Compound; Space group; Case; Theory; Remark; Volume [Å³ per atom]; measured
Ga5AlB2N8; P3m1; at 6 GPa; DFT (PBEsol); -; 9.6; -
Cu2Y3GdO8; Amm2, no. 38; -2% strain applied along the [010] axis; CHGNet 0.3.0 (machine-learned potential); -; 12.6; -
Cr3ZrHf2N6; P-62m, no. 189; -; DFT (r2SCAN); -; 10.0; -
Al5Ga3Sb4As4; Cm; -; PET-MAD-S 1.6 (machine-learned potential); -; 26.4; -
Pt2VHfSe8; P2/m, no. 10; AFM, alternating (001) planes; r2SCAN+D3(BJ); -; 22.2; -
LiNi4Hf; F-43m, no. 216; -; HISS+SOC; -; 12.4; -
MoRb4S4; P-43m, no. 215; -; DFT (LDA); -; 29.9; -
Fe3Ta2Zr; P4/mmm, no. 123; -; hybrid DFT (HSE06); doubtful; 16.1; -
In3PAs2; Pm, no. 6; ordered, space group Pm, 44% unlike pairs; DFT (PBEsol); -; 27.3; -
Sn2AuNi9; P4/mmm, no. 123; -; PET-OMat-S (machine-learned potential); -; 12.8; -
Zn2CuNiSe4; I-42m, no. 121; -; DFT (r2SCAN); -; 21.0; -
Cr7Pt; I4/mmm; -; DFT (r2SCAN); doubtful; 13.7; -
Pb4Sn5Si3; P3m1, no. 156; -1.5% equibiaxial strain in (11-20); DFT (PBEsol); -; 32.0; -
TaSc2C2; C2/c, no. 15; -3% equibiaxial strain in (001); r2SCAN+SOC; -; 13.9; -
Pd5Fe3; Cmmm, no. 65; ferromagnetic; DFT (r2SCAN); -; 14.1; -
Ni7Fe6Pt; P4/mmm, no. 123; at a pressure of 1.5 GPa; PET-OMat-S (machine-learned potential); -; 11.5; -
InCuAu2; I4/mmm, no. 139; -; MS1; -; 16.5; -
Mn3Au4In; I4/mmm; -; MACE-MPA-0 (machine-learned potential); not the ground state; 17.5; -
Sn4HfS4Se6; P3m1, no. 156; -; SevenNet-0+D3(BJ) (machine-learned potential); -; 23.8; -
CdPdCs2Br6; I4/mmm, no. 139; -; PET-MAD-S 1.6 (machine-learned potential); -; 33.3; -
Tl3K2RbI6; C2/m, no. 12; -; PET-OMAD-S (machine-learned potential); -; 42.8; -
Zr2CrMnCo2; Cmcm; -; SevenNet-l3i5 (machine-learned potential); -; 14.3; -
Ga2Cu2Sr; P4/nmm, no. 129; -; hybrid DFT (HSE06); -; 19.4; -
Ni6Ti7; R-3m, no. 166; -; r2SCAN+rVV10; -; 13.3; -
trinickel tetraselenide; Fd-3m, no. 227; -; optPBE-vdW; -; 18.3; Ni3Se4 (C2/m): volume 16.79 Å³/atom (diffraction)
hafnium germanate; P21/c, no. 14; -; DFT (r2SCAN); -; 10.8; HfGeO4 (I41/a): volume 10.34 Å³/atom (diffraction)
CsCl-type calcium oxide; -; at a pressure of 2 GPa; DFT (r2SCAN); -; 12.1; CaO (Fm-3m) at ambient pressure: volume 13.91 Å³/atom (diffraction)
Hf4B2GeZn; P-6m2, no. 187; -; DFT (r2SCAN); -; 17.1; -
Ru7Ti2; Fmmm, no. 69; +0.5% strain applied along the [001] axis; DFT (r2SCAN); -; 14.6; -
CoPt3Ge4; Pm, no. 6; -; hybrid DFT (HSE06); -; 15.3; -
carbon ditelluride; Pbcn, no. 60; -; BEEF-vdW; -; 46.2; -
Ga2Mn; P4/mmm, no. 123; -; optPBE-vdW; -; 16.2; -